Calculated properties

formula & symmetry & case & functional & result & measured \\
\hline
In2CrF4 & I4/mmm & - & r2SCAN+U & bare Drude plasma energy 2.17 eV; minimum unscreened plasma energy over polarizations 1.91 eV; energy of the lowest-lying plasmon 1.09 eV; onset of interband transitions 0.52 eV; transparency window width above the plasmon energy 0.00 eV; solar energy absorption of an opaque layer 84 % & - \\
FrLiO4W & No. 82 & - & r2SCAN+U & nearest-neighbour bond length d(W–O) 1.78 Å; nearest-neighbour bond length d(Li–O) 1.91 Å; nearest-neighbour bond length d(Fr–O) 3.30 Å & - \\
AgBe4O7Sb & No. 186 & recoil-free γ-ray resonance absorption by antimony-121 & r2SCAN meta-GGA & δ(Sb) relative to InSb 8.77 mm/s; e²qQ for Sb 0.11 mm/s; principal component of the electric field gradient at the antimony site -0.24 ×10²¹ V/m²; η of the EFG at Sb 0.00 & - \\
Lu & R-3m & - & r2SCAN meta-GGA & atomic volume 29.0 Å^3/atom & Lu (P63/mmc): volume 29.50 Å³/atom (diffraction) \\